Simulation summary

InAlO3 (11-20) (No. 161), 10.3 Å film by HSE06@PBE => ionization potential 7.8 eV
In3P2As (11-20) (No. 156), 6.4 Å film by PBE+D3(BJ) => ionization potential 5.0 eV
BAlN2, (11-20) film, about 9 Å thick (on the ordered crystal's own axes) by optB88-vdW => ionization potential 5.3 eV
alpha-LiFeO2-type lithium indate (110), 7.7 Å film by rVV10 => ionization potential 5.4 eV
copper silver sulfide (AgCuS) (No. 63), (100) facet, 3.9 Å film by PBEsol => ionization potential 5.4 eV
PbSrBr2I2 (No. 12), 2D form, 1 layer by HSE06@PBE => ionization potential 7.1 eV
Zn3MgO4 (11-20) (No. 156), 6.4 Å film by HSE06@PBE => ionization potential 7.3 eV
tetragonal silicon(IV) sulfide (110) (No. 122), 7.6 Å film by PBE0@PBE => ionization potential 7.9 eV
alpha-cristobalite-like carbon dioxide (001) (No. 92), 5.6 Å film by HSE06 => ionization potential 10.5 eV
gallium monophosphide (GaP), (110) facet, 15.4 Å film by PBE+D3 => ionization potential 5.3 eV; vs measured: ionisation energy = 5.95 eV ((110) face)
In3Ga2As5 (Cm), (010) surface, 4.2 Å film by PBE+D3(BJ) => ionization potential 5.0 eV
BiSnSbS4, neutral bismuth-on-antimony antisite (Bi_Sb) in a sheet, 28-atom cell by PBE+D3(BJ) (remark: doubtful) => ionization potential 6.0 eV
GaInO3 (R-3), (0001) surface, 4.7 Å film by LDA => ionization potential 5.6 eV
Al2NP (11-20) (No. 156), 7.0 Å film by HSEsol => ionization potential 5.8 eV
Ga3As2Sb (010) (No. 9), 7.1 Å film by HSE06@PBE => ionization potential 5.1 eV
SnMg2SiN4 (100) (No. 82), 4.7 Å film by HSE06 => ionization potential 5.0 eV
InBiSe3, neutral selenium-site vacancy (V_Se) (next to 3 Bi and 3 In) in a sheet, 35-atom cell by PBE (remark: doubtful) => ionization potential 5.1 eV
indium(II) telluride (InTe) (No. 160), 2D form, 1 layer by vdW-DF-cx => ionization potential 5.6 eV
WS2 (P63/mmc), sheet, 3 layers by PBE+SOC => ionization potential 5.1 eV; vs measured: WS2 (R3m): ionisation energy = 5.74 eV (film, 1 layer)
HfMoO5 (Pmn21), (100) surface, 9.6 Å film by PBE => ionization potential 6.9 eV
diantimony triselenide (Sb2Se3) (No. 62), 2D form, 1 layer by r2SCAN+rVV10 => ionization potential 5.4 eV; vs measured: Sb2Se3 (orthorhombic, Pbnm setting, Pnma): ionisation energy = 5.13 eV ((100) face, XPS valence band edge and secondary electron cut-off)
Ga4TeS3, sheet by vdW-DF-cx (remark: doubtful) => ionization potential 5.6 eV
wurtzite ZnS (P63mc), (10-10) surface, 9.8 Å film by PBEsol => ionization potential 6.0 eV; vs measured: ZnS (phase not stated): ionisation energy = 7.5 eV (photothreshold)
Ga2SeS (No. 156), 2D form, 1 layer by PBE+D3 (remark: doubtful) => ionization potential 6.0 eV